Calculated properties

compound	symmetry	system	functional	remark	result	experiment
HfTiW4	F-43m	+1.5% shear strain between [001] and [110]	optB88-vdW	-	calculated band gap E_g 0.00 eV	-
ordered MoS₁.₂₅Se₀.₇₅	Cm	-	GFN1-xTB (tight binding)	doubtful: it relaxed to a cell whose proportions differ from the given one's by over 8%	reciprocal of the direction-averaged inverse hole effective mass 1.191 mₑ	-
chalcopyrite-type ZnSiP₂	-	-	PBE+D3(BJ)	-	calculated lowest direct band-gap energy E_dir 1.332 eV	smallest direct gap 2.96 eV (chalcopyrite, 298 K, at Gamma)
SiO₂	Ima2	under uniaxial strain of -1% in the [100] direction	PET-OMAD-S (machine-learned potential)	-	volume 18.2 Å³ per atom	unstrained SiO2 (P3221): volume 12.56 Å³/atom (298 K, diffraction)
MoGeSi	I4mm	+2% biaxial strain parallel to (001), zero out-of-plane strain	r2SCAN	doubtful	N(E) within ~0.2 eV of E_F 0.083 states/eV per atom	-
Ga6P5As	Cm	-	MACE-MPA-0 (machine-learned potential)	-	formation energy per atom -0.28 eV per atom	-
Sn₂VSe₆	-	two-dimensional structure	r2SCAN	-	net magnetic moment μ 0.12 Bohr magnetons per atom	-
magnesite (MgCO₃)	R-3c	under uniaxial strain of +1.2% in the [11-20] direction	PBEsol	-	calculated band gap E_g 4.93 eV	-
SnZnSe₂	R3m	-	rev-vdW-DF2	-	volume 27.7 Å³ per atom	-
K2ClBr	R-3m	-3% biaxial strain in the (0001) plane	PBE0@PBE	-	calculated band gap E_g 6.59 eV	-
lacunar spinel Mo₄GaSe₈	-	+1.6% biaxial strain parallel to (001), zero out-of-plane strain	LDA	doubtful: the smearing may have much effect on the result	net magnetic moment μ 0.01 Bohr magnetons per atom	-
Mg₂ZnHgSTe₃	Pmm2	+1% (001) biaxial strain	MACE-MPA-0 (machine-learned potential)	-	volume 31.4 Å³ per atom	-
tetragonal LiInO₂	-	+2.4% (001) biaxial strain	HSE06@PBE	-	calculated band gap E_g 3.15 eV	unstrained LiInO2 (tetragonal, I41/amd): band gap 4.0 eV (powder, UV-vis diffuse reflectance)
chalcopyrite AgInS₂	I-42d	-1% (110) biaxial strain	r2SCAN+rVV10	-	reciprocal of the direction-averaged inverse hole effective mass 0.346 mₑ	-
W2MoGeSi5	Cm	+1% biaxial strain in the (100) plane	MACE-MPA-0 (machine-learned potential)	-	volume 14.0 Å³ per atom	-
MgGePBi	R3m	-	vdW-DF-cx	doubtful: it includes the strain energy of another functional's geometry	formation energy per atom 0.01 eV per atom	-